Benchmark for YNi2P2 (I4/mmm)

Lattice constant a: experiment: 3.859 Å (powder) | calculated: DFT (PBE) 3.879 Å; DFT (PBEsol) 3.829 Å
Lattice constant c: experiment: 9.332 Å (powder) | calculated: DFT (PBE) 9.403 Å; DFT (PBEsol) 9.305 Å